Simulation summary

Formula; Symmetry; System; Functional; Remark; Result; experiment
tetragonal ordered CdS0.75Se0.25; I4/mmm; +2% strain applied along the [100] axis; HSE06; -; theoretical bandgap 0.82 eV; -
YFe2Ga2C; P4/mmm; -; SCAN+rVV10; -; theoretical bandgap 0.00 eV; -
rhombohedral ordered Mg0.5Cd0.5S; R3m; -0.5% strain applied along the [0001] axis; r2SCAN; -; average lateral strain 0.147 %; -
rhombohedral BaAs2B2O7; R32; -; SevenNet-l3i5+D3(BJ) (machine-learned potential); -; ΔEf -2.18 eV/atom; -
L12 MnPt3; Pm-3m; -; r²SCAN+rVV10; -; theoretical bandgap 0.00 eV; -
Tl2Ga2STe3; P3m1; -; rVV10; -; "elastic stiffness constant C44 6.61 GPa; VRH Poisson's ratio 0.306"; -
Cs2K2BeSb2; R-3m; on the lattice of Cs2K2BeAs2; HSE06; -; theoretical bandgap 1.81 eV; -
hexagonal YIr; P63/mmc; -; optB88-vdW; -; V/N 22.9 Å³/atom; YIr (Pm-3m): volume 19.65 Å³/atom (diffraction)
monoclinic HgZnSeS; Cc; -; HSE06; -; ΔEf -0.59 eV/atom; -
tetragonal KRb3Mg4Bi4; I4mm; -; r2SCAN; doubtful; hole eff. mass (directional harmonic avg.) 0.456 m₀; -
trigonal GeInSbSe; P3m1; -; PBEsol+D3; doubtful: the gap is so narrow that the bands may be crossed or inverted; theoretical Eg (direct) 0.359 eV; -
ScGa2AlN4; P-4m2; -; PBEsol; -; ΔEf -1.05 eV/atom; -
Pt3IrSi2; P-4m2; -; HSE12s; without LO-TO splitting; ω_max(Γ) 440 cm-1; -
monoclinic ordered In3Se0.5S1.5; Pm; -; PBEsol; -; "DOS near EF (about ±0.4 eV) 0.235 states/eV per atom; maximum phonon frequency at Γ (simulation cell) 212.2 cm-1; energy of mixing ΔE_mix (reference states: In3Se2 and In3S2, both in space group R-3m) 2.967 meV/atom"; -
rhombohedral KB2SbO6; R-3; -; PBEsol; -; theoretical Eg (direct) 4.032 eV; -
tetragonal Rb2KPdCl2F4; I4/m; -; PET-MAD-S 1.6 (machine-learned potential); -; V/N 22.5 Å³/atom; -
tetragonal YPt2Ag; I4/mmm; -; r2SCAN; -; "crystal density 13.45 g/cm^3; mean nearest-neighbor separation 2.922 Å; lattice constant a 4.251 Å; unit cell dimension c 8.020 Å; mean distance between the silver site and the 12 closest atoms 2.950 Å"; -
orthorhombic TiCu; Pmmm; same cell size and shape as TiIr; LDA; -; net magnetization 0.00 Bohr magnetons per atom; -
orthorhombic TaNb2MoCo2; Fmm2; -; PBEsol; -; "frequency of the lowest Γ-point optical mode (negative values denote imaginary frequencies) 120.6 cm-1; λ 0.518; electronic mean free path ℓ at 300 K 2.511 nm"; -
orthorhombic AuPd2Al4; Cmmm; -; rev-vdW-DF2; -; DOS near EF (about ±0.2 eV) 0.288 states/eV per atom; -
V3N; P6322; on the lattice of Co3N; PBEsol; -; theoretical bandgap 0.00 eV; unstrained V3N (phase not stated): band gap 0 eV (metallic, no gap)
hexagonal Ni6InSb; P-6m2; -; PBEsol+DMFT; -; "maximum dynamically screened moment of a d shell in the paramagnetic state 0.101 μB; largest equal-time local magnetic moment of any d shell 0.987 μB; ratio of the quasiparticle effective mass to the band mass 1.571"; -
rhombohedral Ge4SSeTe2; R3m; pressure: 1.5 GPa; r2SCAN; -; frequency of the lowest Γ-point optical mode (negative values denote imaginary frequencies) 46.87 cm-1; -
Sr2Cu2HgO2Se2; I4/mmm; -; HSE06; -; "elastic stiffness constant C33 80.68 GPa; elastic stiffness constant C44 18.06 GPa; VRH Poisson's ratio 0.339; longitudinal wave speed cL in a polycrystal 3.889 km s⁻¹; polycrystalline transverse sound velocity 1.918 km s⁻¹; ΘD (elastic) 240.7 K"; -
monoclinic CsTlLi2Sn2S4; Cm; -; PBEsol; -; mean distance between the thallium site and the 14 closest atoms 3.643 Å; -
Sn2S3Se; Imm2; -; HSE06; -; ΔEf -0.41 eV/atom; -
tetragonal Mg2In2Br5Cl; I4/mmm; -; PBEsol; -; "polycrystalline transverse sound velocity 1.986 km s⁻¹; ΘD (elastic) 217.6 K"; -
MAX-phase Zr2GaC; -; -; PBEsol; -; theoretical bandgap 0.00 eV; -
VInBiF6; P3; -; r2SCAN; -; ΔEf -2.49 eV/atom; -
Sn3SSe5; R3; +2.4% shear strain between [1-100] and [11-20]; r²SCAN+D3(BJ); -; theoretical bandgap 0.91 eV; unstrained Sn3SSe5 (alloy, P-3m1): optical gap 1.41 eV (300 K, piezoreflectance)
tetragonal YPd5Sn; P4/mmm; -; OFR2; -; DOS near EF (about ±0.2 eV) 0.183 states/eV per atom; -
Heusler-type Mn3Si; -; -; HSE06; doubtful; V/N 10.8 Å³/atom; volume 11.71 Å³/atom (diffraction)